Q: What does r²SCAN give for Rb4CaP (P4/nmm)?
A: The volume per atom is 61.4 Å³ per atom.

Q: What does r²SCAN give for Ti6MnFe14Si7 (R3)?
A: The volume per atom is 11.2 Å³ per atom.

Task: estimate the r²SCAN result for Ni3InGa2 (P-6m2).
Answer: volume per atom 15.0 Å³ per atom

Task: estimate the r²SCAN result for Na2Cd3Si3O10 (C2/c).
Answer: volume per atom 12.8 Å³ per atom
When it is measured, the volume is 12.68 Å³/atom (diffraction).

Task: estimate the r²SCAN result for GdAsO (Amm2).
Answer: volume per atom 19.1 Å³ per atom

Task: estimate the r²SCAN result for Ni2GaGe (Pmm2).
Answer: volume per atom 13.8 Å³ per atom

Q: What does r2SCAN+U give for VWO4 (P-42_1m)?
A: The volume per atom is 10.9 Å³ per atom.

Q: What does r2SCAN+rVV10 give for Mg2Sb3(BF4)4F9 (P3)?
A: The volume per atom is 12.5 Å³ per atom.

Q: What does r2SCAN+U give for NiMn(CO3)2 (R-3)?
A: The volume per atom is 9.7 Å³ per atom.

Q: What does HSE06+D3 give for SnONH (Pnma)?
A: The volume per atom is 10.1 Å³ per atom.

Q: What does r²SCAN give for TiTa2W (F-43m)?
A: The volume per atom is 17.0 Å³ per atom.

Q: What does r²SCAN give for anti-ThCr2Si2-type La2BiO2?
A: The volume per atom is 23.6 Å³ per atom.